First-principles data

At the PW91 level, rocksalt titanium(IV) carbide shows a mean atomic volume of 10.2 Å³/atom. As measured, it has a volume of 10.13 Å³/atom (diffraction). According to PBE+D3, ordered AlSe$_{0.5}$S$_{0.5}$ (No. 187) has a hole effective mass (harmonic mean over directions) of 0.518 m_0, a modulus of rigidity (Hill average) of 19.94 GPa, an E$_{Hill}$ of 50.33 GPa, a second-order elastic constant C$_{11}$ of 102.1 GPa and a second-order elastic constant C$_{12}$ of 26.70 GPa. At the GGA-PBE level, AuCuMn$_2$Sb$_2$ (No. 8) (uniaxial [001] strain of +1%, laterally clamped) shows a calculated electronic band gap of 0.00 eV. At the GGA-PBEsol level, dipraseodymium trioxide (No. 164) (uniaxial strain ε = -1% along [0001]) shows a cell parameter a of 3.790 Å, a cell parameter along the c axis of 5.799 Å, a density ρ of 7.592 g/cc, an average nearest-neighbour interatomic distance of 2.344 Å, a minimum distance from O to its nearest neighbors of 2.280 Å and a longest O–X distance (X = first-shell neighbor) of 2.599 Å. In experiments on unstrained Pr2O3 (hexagonal, P-3m1), a = 3.858, c = 6.012 Å and the density is 6.9 g/cm³ (298 K). At the GGA-PBEsol level, SnHfSi2O8 (Imm2) shows a hole effective mass (harmonic mean over directions) of 1.590 m_0. According to MACE-MPA-0 (machine-learned potential), HfO$_6$SnSr$_2$ (No. 87) has a lowest zone-center optical phonon frequency (negative if imaginary) of -75.18 cm^-1. At the GGA-PBEsol level, Mg5ZnO6 (Cmmm) (at 5 GPa) shows a lowest zone-center optical phonon frequency (negative if imaginary) of 176.0 cm^-1, an orientationally averaged electronic relative permittivity ε$_r$,∞ of 3.456 and a mean long-wavelength refractive index of 1.859. According to MACE-MPA-0 (machine-learned potential), Fe$_3$MnNiPt$_3$ (No. 10) has a bulk modulus B$_0$ of 201 GPa. According to LDA, strontium magnesium niobate (No. 164) (remark: doubtful: it includes the strain energy of another functional's geometry) has an E$_f$ of -3.42 eV per atom. According to r²SCAN, YScSi2O7 (C2) (+2.4% biaxial strain in the (001) plane) (remark: without LO-TO splitting) has a top zone-centre optical mode of 1035 cm^-1. At the PET-MAD-S 1.6 (machine-learned potential) level, AsIn$_2$N (No. 115) (keeping the In$_2$NP lattice) shows a bulk modulus B$_0$ of 110 GPa. According to GGA-PBEsol, O$_6$Pb$_2$SnTi (No. 225) (uniaxial strain ε = -1% along [110]) has a density ρ of 8.826 g/cc, an average nearest-neighbour interatomic distance of 2.119 Å, a minimum distance from O to its nearest neighbors of 1.945 Å, a longest O–X distance (X = first-shell neighbor) of 2.051 Å and a mean transverse normal strain of 0.403 %.